{"compound": "tetragonal ThHf3O8", "space_group": "P-42m", "method": "HSE06", "theoretical bandgap energy [eV]": 5.68}
{"compound": "SrCa2(O2)3", "space_group": "C2", "method": "r2SCAN", "static εr": 8.3}
{"compound": "beta-molybdenum monoboride", "space_group": "Cmcm", "method": "PBEsol, at 300 K with vibrations", "PBEsol volume at 300 K including vibrational effects [Å^3/atom]": 10.25, "lab value": "MoB (I41/amd): volume 10.23 Å³/atom (diffraction)"}
{"compound": "tetragonal BaZnAsF", "space_group": "P4/nmm", "method": "r2SCAN", "mean κ_lat at 300 K with no phonon–isotope scattering (r2SCAN phonon BTE) [W m-1 K-1]": 4.15, "four-phonon contribution to the total scattering rate of heat-carrying phonons at 300 K (BTE, r2SCAN) [%]": 7}
{"compound": "rhombohedral Ba2Mg17", "space_group": "R-3m", "method": "r2SCAN", "magnetization M [μ_B/atom]": 0.00}
{"compound": "hexagonal LiLa3Bi5", "space_group": "P6_3/mcm", "method": "LDA", "formation energy from the elements [eV/atom]": -0.81}
{"compound": "galenobismutite (PbBi2S4)", "system": "temperature: 300", "method": "r2SCAN+rVV10", "highest principal lattice thermal conductivity (LTC) at 300 K from an r2SCAN phonon BTE calculation [W m-1 K-1]": 0.93, "mean κ_lat at 300 K with no phonon–isotope scattering (r2SCAN phonon BTE) [W m-1 K-1]": 0.67, "four-phonon contribution to the total scattering rate of heat-carrying phonons at 300 K (BTE, r2SCAN) [%]": 24, "Λ50 at 300 K (phonon BTE, r2SCAN) [nm]": 3.1}
{"compound": "KTlO", "space_group": "C2/m", "method": "HSE06 with spin-orbit coupling", "ΔEg (smallest vertical gap minus band gap, HSE06 with SOC) [eV]": 0.64, "Eg(HSE06) − Eg(HSE06+SOC) [eV]": 0.02}